r²SCAN+D3(BJ) predicts that PtTeS in P3m1 has a formation energy from the elements of -0.4 eV atom⁻¹.
In experiments on MnCo2Si (Fm-3m), the formation enthalpy is -169 kJ/mol (at 298 K, by direct synthesis calorimetry). DFT-LDA gives Heusler MnCo2Si in Fm-3m (remark: doubtful: it includes the strain energy of another functional's geometry) a formation energy from the elements of -0.4 eV atom⁻¹.
DFT (PBEsol) predicts that GaAlRh2 in R-3m (2 + 2 superlattice) has a formation energy from the elements of -0.9 eV atom⁻¹.
Measurements on VB2 (P6/mmm) find a formation enthalpy of -212.1 kJ/mol (298 K, solute-solvent drop calorimetry). DFT-LDA gives hexagonal VB2 (remark: doubtful: it includes the strain energy of another functional's geometry) a formation energy from the elements of -0.8 eV atom⁻¹.
r2SCAN meta-GGA predicts that MoP in P-6m2 has a formation energy from the elements of -0.7 eV atom⁻¹.
HSE06 hybrid DFT predicts that MgLaGa4 in F-43m has a formation energy from the elements of -0.3 eV atom⁻¹.
r²SCAN+rVV10 gives Al2CuRu2 in I4mm (remark: doubtful: it includes the strain energy of another functional's geometry) a formation energy from the elements of -0.4 eV atom⁻¹.
MACE-MPA-0 (machine-learned potential) predicts that Mo2Cu3Ni3 in P-6m2 has a formation energy from the elements of 0.2 eV atom⁻¹.
HSE06 hybrid DFT predicts that PbCdAs2 in I-42d (remark: doubtful: it includes the strain energy of another functional's geometry) has a formation energy from the elements of 0.0 eV atom⁻¹.
DFT (PBEsol) gives Hf4C2TeSe in R3m (1 + 1 superlattice) a formation energy from the elements of -1.1 eV atom⁻¹.
r2SCAN meta-GGA gives GeScBiS2Te2 in Pmm2 (2 + 2 superlattice) a formation energy from the elements of -0.7 eV atom⁻¹.
r2SCAN meta-GGA gives cubic perovskite NbSrO3 in Pm-3m a formation energy from the elements of -3.1 eV atom⁻¹.